MnCoRuSn [Pmmm, orthorhombic] by SCAN+rVV10 -> electronic density of states near the Fermi level (within about 0.4 eV) 0.638 states/eV per atom, electron spin polarization in an energy window around EF 0.07 %, maximum spin magnetic moment on a single atom 3.694 μ_B
ReSn4 [Fmmm, orthorhombic], on the lattice of MnSn4 by DFT-PBEsol -> electronic density of states near the Fermi level (within about 0.4 eV) 0.494 states/eV per atom, maximum zone-centre phonon frequency ω_max of the modelled cell 208.3 1/cm
TiMo2Ga9 [Fmmm, orthorhombic], on the lattice of TiMo2Al9 by BLYP -> electronic density of states near the Fermi level (within about 0.4 eV) 0.424 states/eV per atom
MnGa4 [Im-3m], -1% biaxial strain in the (111) plane by DFT (LDA) -> electronic density of states near the Fermi level (within about 0.4 eV) 0.371 states/eV per atom, maximum spin magnetic moment on a single atom 1.292 μ_B [measured: unstrained MnGa4 (cubic PtHg4 type, Im-3m): ordered moment = 0.8 μB (for Mn, 1.5 K, neutron powder diffraction)]
MnV2 [I4_1/amd, tetragonal] by DFT-r2SCAN (remark: doubtful) -> electronic density of states near the Fermi level (within about 0.4 eV) 1.033 states/eV per atom, electron spin polarization in an energy window around EF -0.98 %, maximum zone-centre phonon frequency ω_max of the modelled cell 415.7 1/cm, maximum spin magnetic moment on a single atom 3.385 μ_B
Ca2PdAuP2 [Amm2, orthorhombic] by r²SCAN+SOC (remark: doubtful) -> electronic density of states near the Fermi level (within about 0.4 eV) 0.247 states/eV per atom
Ta5VC6 [P-3m1, trigonal] by DFT (LDA) -> electronic density of states near the Fermi level (within about 0.4 eV) 0.365 states/eV per atom
ordered Ge0.5Si0.5 [I4/mmm, tetragonal] by TM -> electronic density of states near the Fermi level (within about 0.4 eV) 0.449 states/eV per atom
ZrTi2N3 [R32] by r²SCAN+D3(BJ)-ATM -> electronic density of states near the Fermi level (within about 0.4 eV) 0.338 states/eV per atom
Nb2PtAl3 [P63/mmc] by vdW-DF-cx -> electronic density of states near the Fermi level (within about 0.4 eV) 0.431 states/eV per atom
Nb6Mn4AgPd [I4/mmm] by WC -> electronic density of states near the Fermi level (within about 0.4 eV) 0.750 states/eV per atom
ordered W0.75Mo0.25Ta2 [Immm, orthorhombic], at 16 GPa by DFT (LDA) -> electronic density of states near the Fermi level (within about 0.4 eV) 0.883 states/eV per atom
PbSi2 [P2/m], on the lattice of SnSi2 by MS2 -> electronic density of states near the Fermi level (within about 0.4 eV) 0.126 states/eV per atom
Sr2Ir2GaSi [P4mm] by r²SCAN-L -> electronic density of states near the Fermi level (within about 0.4 eV) 0.483 states/eV per atom
YRhPb [P4/nmm, tetragonal] by DFT-r2SCAN -> electronic density of states near the Fermi level (within about 0.4 eV) 0.655 states/eV per atom, maximum zone-centre phonon frequency ω_max of the modelled cell 171.9 1/cm
Pt4NiHg [P4/mmm, tetragonal] by optB88-vdW -> electronic density of states near the Fermi level (within about 0.4 eV) 1.038 states/eV per atom, electron spin polarization in an energy window around EF -14.75 %, maximum spin magnetic moment on a single atom 0.750 μ_B
Ba3SrIn4N4 [I4mm] by r²SCAN+SOC -> electronic density of states near the Fermi level (within about 0.4 eV) 0.207 states/eV per atom, formation energy referenced to the P4/nmm phases of SrInN and BaInN 14.30 meV/atom
TiNbRu2 [C2/m, monoclinic] by GAM -> electronic density of states near the Fermi level (within about 0.4 eV) 1.132 states/eV per atom
ReMo2S4SeTe [Cm, monoclinic] by HSE06+D3(BJ) -> electronic density of states near the Fermi level (within about 0.4 eV) 0.397 states/eV per atom
AuSn [P2/m, monoclinic] by DFT-r2SCAN -> electronic density of states near the Fermi level (within about 0.4 eV) 0.391 states/eV per atom
Nb2MoCN2 [Amm2, orthorhombic] by TM -> electronic density of states near the Fermi level (within about 0.4 eV) 0.208 states/eV per atom
ordered Sr0.5Ca1.5Mg3Ga [R3m, rhombohedral] by rMS-RPBEl -> electronic density of states near the Fermi level (within about 0.4 eV) 0.614 states/eV per atom, formation energy referenced to the R-3m phases of Ca2Mg3Ga and Sr2Mg3Ga 2.276 meV/atom
La3As2Se [C2/m] by optB88-vdW -> electronic density of states near the Fermi level (within about 0.4 eV) 0.382 states/eV per atom
ordered Ga2Al0.5In0.5NAs2 [P1, triclinic] by DFT-PBEsol -> electronic density of states near the Fermi level (within about 0.4 eV) 0.065 states/eV per atom, Hill shear modulus 45.47 GPa, isotropic Young's modulus in the Voigt–Reuss–Hill (VRH) scheme 115.7 GPa, maximum zone-centre phonon frequency ω_max of the modelled cell 638.9 1/cm, formation energy referenced to the Cm phases of Ga2AlNAs2 and Ga2InNAs2 5.438 meV/atom, Poisson's ratio (Hill) 0.272
VNbMoP3 [R3, rhombohedral] by LAK -> electronic density of states near the Fermi level (within about 0.4 eV) 0.458 states/eV per atom
WNi3MgZn [I4/mmm, tetragonal] by DFT-PBEsol -> electronic density of states near the Fermi level (within about 0.4 eV) 0.537 states/eV per atom, Hill shear modulus 82.65 GPa, isotropic Young's modulus in the Voigt–Reuss–Hill (VRH) scheme 212.2 GPa, maximum zone-centre phonon frequency ω_max of the modelled cell 337.0 1/cm, formation energy referenced to the P4/mmm phases of WNi3Zn2 and WNi3Mg2 -14.92 meV/atom, Poisson's ratio (Hill) 0.284
Ta3Ru [P4/mmm, tetragonal] by DFT-r2SCAN -> electronic density of states near the Fermi level (within about 0.4 eV) 0.493 states/eV per atom
Ir2In2Al [C2/m] by DFT-HSE06 -> electronic density of states near the Fermi level (within about 0.4 eV) 0.239 states/eV per atom, maximum zone-centre phonon frequency ω_max of the modelled cell 438.9 1/cm
molybdenum monoarsenide [P-6m2, hexagonal] by DFT-r2SCAN -> electronic density of states near the Fermi level (within about 0.4 eV) 0.454 states/eV per atom, Hill shear modulus 117.4 GPa, isotropic Young's modulus in the Voigt–Reuss–Hill (VRH) scheme 293.6 GPa, C11 295.0 GPa, C12 108.7 GPa, C13 145.1 GPa
Ta2Nb3Bi [Amm2, orthorhombic] by DFT-r2SCAN -> electronic density of states near the Fermi level (within about 0.4 eV) 0.704 states/eV per atom, maximum zone-centre phonon frequency ω_max of the modelled cell 220.4 1/cm, formation energy referenced to the Cmmm phases of Nb5Bi and Ta5Bi 25.88 meV/atom
CrB2 [P63/mmc] by rSCAN -> electronic density of states near the Fermi level (within about 0.4 eV) 0.360 states/eV per atom
Ti10CdIn [C2/m, monoclinic], -3% uniaxial strain along [100], other dimensions held by DFT (LDA) -> electronic density of states near the Fermi level (within about 0.4 eV) 1.357 states/eV per atom, strain-induced change in total energy 6.773 meV/atom, uniaxial stress (+ tensile, − compressive) -4.472 GPa